Calculated properties

Measurements on GeSe0.5S0.5 (alloy, Pnma) find an ionisation energy of 5.6 eV (XPS).
Q: What does HSE06 give for the ordered GeSe0.5S0.5 (001) surface (P2_1/m, no. 11) (Ge-terminated, with Se beneath, from the bulk band edges)?
A: The ionization potential (IP) is 5.02 eV.

Q: What does r²SCAN+rVV10 with HSE06 band edges give for Se vacancy in KAuSe (Cmcm) (in the growth that favours it most) (remark: further charges may be stable)?
A: The E_f(q = +2, EF = E_VBM) is 2.64 eV, the E_f(q = +1, EF = E_VBM) is 1.98 eV and the E_f(q = 0, EF = E_VBM) is 1.66 eV.

Task: estimate the r²SCAN with HSE06 band edges result for a magnesium vacancy defect in dolomite-type MgSnB2O6 (at the allowed chemical potentials that minimize its formation energy) (remark: further charges may be stable).
Answer: defect formation energy at mid-gap 2.97 eV

Q: What does r²SCAN+U give for a neutral chromium vacancy defect in Cr3P2O8 (P2_1/c, no. 14) (Wyckoff position 2a at (0, 0, 0), Cr-rich limit)?
A: The formation energy E_f is 1.72 eV.

Task: estimate the HSE06 result for germanium diffusing interstitially in SiO2 (α-quartz, doubly positive) (remark: this method missed its lab check).
Answer: ΔEm ([0 0 1] direction) 0.19 eV

Q: What does r²SCAN+rVV10 with HSE06 band edges give for hydrogen at an interstitial site in ordered Mg0.25Cd0.75Te (I-42m, no. 121) (at the allowed chemical potentials that minimize its formation energy)?
A: The E_f(q = +1, EF = E_VBM) is 1.07 eV and the E_f(q = -1, EF = E_VBM) is 3.34 eV.

Q: What does r2SCAN give for a complex of substitutional phosphorus on the germanium site and substitutional gallium on the silicon site in zinc-blende Si0.5Ge0.5 (ordered alloy structure)?
A: The binding energy Eb ((Ga_Si–P_Ge)[0] from Ga_Si[-1] + P_Ge[+1], positive = bound) is 0.66 eV.

Task: estimate the r2SCAN result for the Ho2O3 (110) surface (Ia-3, no. 206) (HoO2-terminated, with O, 2 Ho, O, HoO2 and Ho4O6 beneath, from the bulk band edges) (remark: 4f levels left out).
Answer: ionization potential (IP) 5.39 eV